Computed values

tetragonal barium rhodium vanadium oxide Ba3RhVO7 in I4mm, no. 107 was studied in r²SCAN, where its net magnetization equals 0.03 Bohr magnetons per atom.
Within MACE-MPA-0 (machine-learned potential), CdCu2O3 in I-4m2 (remark: doubtful: it relaxed to a cell whose proportions differ from the given one's by over 8%) is found to have a K0 of 92 GPa.
Within LAK, GaAl in Pm-3m is found to have an average volume per atom of 17.1 Å^3/atom.
Within PBEsol, Sc2GeSiO7 in Cm (+0.8% biaxial strain in the (001) plane) is found to have a me* of 2.15 m₀.
Within r²SCAN, tetragonal tantalum molybdenum nitride TaMoN in P4/nmm, no. 129 is found to have a density of states N(E) averaged over approximately EF ± 0.2 eV of 0.252 states/eV per atom.
orthorhombic SnGeSi4 in Imm2, no. 44 was studied in GFN1-xTB (tight binding) (remark: without LO-TO splitting), where its highest optical phonon frequency at Γ equals 459 1/cm.
Within WC, monoclinic SiC (carborundum) in Pm, no. 6 is found to have a ΔEf of 0.56 eV/atom. In the lab, SiC (F-43m) shows a formation enthalpy of -73.1 kJ/mol (give or take 0.033, at 298 K).
hexagonal Ni4GeSi in P-6, no. 174 was studied in MACE-MPA-0 (machine-learned potential), where its average volume per atom equals 11.5 Å^3/atom.
BaSrRuO4 in I4mm (+2% biaxial strain in the (001) plane) was studied in PBEsol, where its density of states N(E) averaged over approximately EF ± 0.2 eV equals 0.623 states/eV per atom, its ΔE vs. the undeformed cell equals 10.20 meV per atom and its avg. in-plane stress (+ = tension) equals 5.531 GPa.
Within PBE, rhombohedral Ru4GeSi3 in R3, no. 146 is found to have an average volume per atom of 13.6 Å^3/atom.
Within PBEsol, hexagonal HfN (hafnium(III) nitride) in P63/mmc, no. 194 ((0001)-plane biaxial strain: -1.5%) is found to have an εzz (z normal to the (0001) plane) of 0.766 %.
monoclinic hafnium tungsten titanium oxide Hf2WTiO8 in Pm, no. 6 was studied in r²SCAN, where its net magnetization equals 0.12 Bohr magnetons per atom.